Computed values

mu-phase Fe$_{6}$Ta$_{7}$ was studied in r²SCAN, where its mean linear CTE at 300 K equals 6.1 10⁻⁶/K, its average linear CTE (300–1000 K) equals 6.3 10⁻⁶/K, its α$_{L}$ (full QHA, 300 K) equals 6.2 10⁻⁶/K, its average Gruneisen parameter at 300 K equals 1.35, its rate of pressure rise with temperature at constant volume at 300 K equals 3.6 MPa/K and its zero-point volume expansion equals 0.25 % of volume.
Within r²SCAN, chalcopyrite P$_{2}$SiZn [I$\bar{4}$2d] is found to have a mean linear CTE at 300 K of 5.4 10⁻⁶/K, an average linear CTE (300–1000 K) of 6.4 10⁻⁶/K, an α$_{L}$ (full QHA, 300 K) of 5.5 10⁻⁶/K, an average Gruneisen parameter at 300 K of 0.82, a rate of pressure rise with temperature at constant volume at 300 K of 1.5 MPa/K and a zero-point volume expansion of 0.53 % of volume. In experiments on it, the linear thermal expansion coefficient is 4.4 10⁻⁶/K (chalcopyrite, polycrystal, 298 K).
Within r²SCAN, monoclinic RuSSb [P2$_{1}$/c] is found to have a mean linear CTE at 300 K of 6.8 10⁻⁶/K, an average linear CTE (300–1000 K) of 7.4 10⁻⁶/K, an α$_{L}$ (full QHA, 300 K) of 7.1 10⁻⁶/K, an average Gruneisen parameter at 300 K of 1.44, a rate of pressure rise with temperature at constant volume at 300 K of 2.9 MPa/K and a zero-point volume expansion of 0.40 % of volume.
1T-RhTe$_{2}$ [P$\bar{3}$m1] was studied in r²SCAN+rVV10, where its mean linear CTE at 300 K equals 12.8 10⁻⁶/K, its α$_{L}$ (full QHA, 300 K) equals 14.6 10⁻⁶/K, its electronic contribution to the CTE equals 0.1 10⁻⁶/K, its average Gruneisen parameter at 300 K equals 1.20, its rate of pressure rise with temperature at constant volume at 300 K equals 2.0 MPa/K and its zero-point volume expansion equals 0.31 % of volume.
tetragonal In$_{5}$IrLa [P4/mmm] was studied in r²SCAN, where its mean linear CTE at 300 K equals 12.6 10⁻⁶/K, its average linear CTE (300–1000 K) equals 12.9 10⁻⁶/K, its α$_{L}$ (full QHA, 300 K) equals 13.6 10⁻⁶/K, its electronic contribution to the CTE equals 0.1 10⁻⁶/K, its average Gruneisen parameter at 300 K equals 1.71 and its rate of pressure rise with temperature at constant volume at 300 K equals 2.9 MPa/K.
BeSiAsP [Cc] was studied in r²SCAN, where its mean linear CTE at 300 K equals 5.0 10⁻⁶/K, its average linear CTE (300–1000 K) equals 6.5 10⁻⁶/K, its α$_{L}$ (full QHA, 300 K) equals 5.1 10⁻⁶/K, its average Gruneisen parameter at 300 K equals 0.74, its rate of pressure rise with temperature at constant volume at 300 K equals 1.3 MPa/K and its zero-point volume expansion equals 0.70 % of volume.
Within r²SCAN, β-Ga$_{2}$O$_{3}$ [C2/m] is found to have a mean linear CTE at 300 K of 5.3 10⁻⁶/K, an average linear CTE (300–1000 K) of 6.8 10⁻⁶/K, an α$_{L}$ (full QHA, 300 K) of 5.4 10⁻⁶/K, an average Gruneisen parameter at 300 K of 0.98, a rate of pressure rise with temperature at constant volume at 300 K of 2.8 MPa/K and a zero-point volume expansion of 0.71 % of volume. Experimentally, Ga2O3 (C2/m) has a linear thermal expansion coefficient of 3.65 10⁻⁶/K (295 K, powder X-ray diffraction).
AgScP2S6 [P-31c] was studied in r²SCAN+rVV10, where its mean linear CTE at 300 K equals 16.5 10⁻⁶/K, its average Gruneisen parameter at 300 K equals 0.71, its rate of pressure rise with temperature at constant volume at 300 K equals 1.2 MPa/K, its zero-point volume expansion equals 0.53 % of volume, its volume V at T = 300 K equals 21.60 Å3/atom and its mass density at 300 K equals 3.13 g/cc. In experiments on it, the volume is 21.28 Å³/atom (diffraction).